Computed values

| Compound | Symmetry | System | Theory | Remark | Result | lab value |
|---|---|---|---|---|---|---|
| tetragonal CsBaBi | P4/nmm, #129 | at 3 GPa | HSE06 | doubtful: two programs disagree under PBEsol | a-axis lattice constant 5.636 Å | - |
| rhombohedral FeRh4Si2 | R-3m, #166 | - | PBEsol | - | a-axis lattice constant 4.050 Å; c 19.89 Å; ρ 9.231 g/cc; average nearest-neighbour interatomic distance 2.433 Å | - |
| tetradymite-type Sb2SeTe2 | R-3m | -3% biaxial strain in the (11-20) plane | r2SCAN+D3(BJ) | - | a-axis lattice constant 4.120 Å; c 29.40 Å; ρ 6.512 g/cc; average nearest-neighbour interatomic distance 2.943 Å; shortest Te nearest-neighbour distance 2.942 Å; longest Te–neighbour distance in the first coordination sphere 2.975 Å | unstrained Sb2SeTe2 (rhombohedral tetradymite, R-3m): a = 4.178, c = 29.896 Å (300 K, hexagonal setting, powder XRD) |
| hexagonal Ti6CuTeSe | P-6, #174 | - | r2SCAN | - | a-axis lattice constant 6.982 Å; c 3.552 Å; ρ 6.172 g/cc; average nearest-neighbour interatomic distance 2.589 Å | - |
| tetragonal FeRhPt | I4mm, #107 | - | PBEsol | not the ground state | a-axis lattice constant 2.688 Å; c 11.06 Å; ρ 14.70 g/cc; average nearest-neighbour interatomic distance 2.580 Å; shortest Pt nearest-neighbour distance 2.625 Å; longest Pt–neighbour distance in the first coordination sphere 2.767 Å | - |
| tetragonal CoCuO4 | I4_1md, #109 | - | PBEsol | - | a-axis lattice constant 6.074 Å; c 5.839 Å; ρ 5.749 g/cc; average nearest-neighbour interatomic distance 1.837 Å; shortest Cu nearest-neighbour distance 1.873 Å; longest Cu–neighbour distance in the first coordination sphere 1.947 Å | - |
| Mn3FeAl4 | P4/mmm | - | PBEsol | - | a-axis lattice constant 2.832 Å; c 12.19 Å; ρ 5.582 g/cc; average nearest-neighbour interatomic distance 2.498 Å | - |
| Sc5RhPd4 | P4/mmm | - | r2SCAN | - | a-axis lattice constant 3.281 Å; c 16.42 Å; ρ 7.080 g/cc; average nearest-neighbour interatomic distance 2.836 Å; shortest Rh nearest-neighbour distance 2.810 Å; longest Rh–neighbour distance in the first coordination sphere 2.810 Å | - |
| triclinic C10H18Br2N4S2Sn | P-1, #2 | at 6 GPa | r2SCAN+D3(BJ) | - | a-axis lattice constant 6.289 Å; lattice parameter b 6.782 Å; c 8.204 Å; ρ 2.727 g/cc; average nearest-neighbour interatomic distance 1.205 Å; shortest C nearest-neighbour distance 1.067 Å | C10H18Br2N4S2Sn (P-1): a = 8.641, b = 7.236, c = 7.337 Å (293 K, X-ray diffraction, on the paper's own axes) |
| tetragonal MgCdTe2 | P-4m2, #115 | - | PBEsol | - | a-axis lattice constant 4.580 Å; c 12.89 Å; ρ 4.813 g/cc; average nearest-neighbour interatomic distance 2.796 Å | - |
| triclinic C28H15N5 | P-1, #2 | at 2 GPa | rVV10 | - | a-axis lattice constant 6.355 Å; lattice parameter b 8.001 Å; c 17.72 Å; ρ 1.587 g/cc; average nearest-neighbour interatomic distance 1.170 Å; shortest N nearest-neighbour distance 1.019 Å | - |
| monoclinic elemental nitrogen | C2/c, #15 | at 2 GPa | HSE06+D3 | - | a-axis lattice constant 5.821 Å; lattice parameter b 3.724 Å; c 6.522 Å; ρ 1.398 g/cc; average nearest-neighbour interatomic distance 1.101 Å; shortest N nearest-neighbour distance 1.101 Å | N2 (solid) at ambient pressure: density = 1.027 g/cm³ (solid) |
| tetragonal V7Ru | I4/mmm, #139 | - | r2SCAN | - | a-axis lattice constant 4.207 Å; c 11.90 Å; ρ 7.217 g/cc; average nearest-neighbour interatomic distance 2.551 Å; shortest V nearest-neighbour distance 2.543 Å; longest V–neighbour distance in the first coordination sphere 3.035 Å | - |
| triclinic C16H30Si2 | P-1, #2 | at 0.5 GPa | r2SCAN+D3(BJ) | doubtful: two programs disagree under rVV10 | a-axis lattice constant 6.047 Å; lattice parameter b 8.645 Å; c 8.730 Å; relative change in volume ΔV/V0 -5.428 % | C16H30Si2 (P-1): a = 6.363, b = 8.963, c = 9.157 Å (single crystal, 178 K, single-crystal X-ray diffraction, on the paper's own axes) |
| cubic VNi | Pm-3m, #221 | - | r2SCAN | - | a-axis lattice constant 2.914 Å; ρ 7.357 g/cc; average nearest-neighbour interatomic distance 2.524 Å; closest interatomic contact involving nickel 2.524 Å | - |
| tetragonal Rh3Ni3Ru2Al8 | P4/mmm, #123 | +1% equibiaxial strain in (001) | r2SCAN | - | a-axis lattice constant 4.180 Å; c 11.77 Å; ρ 7.289 g/cc; average nearest-neighbour interatomic distance 2.551 Å; shortest Ni nearest-neighbour distance 2.545 Å; longest Ni–neighbour distance in the first coordination sphere 2.551 Å | - |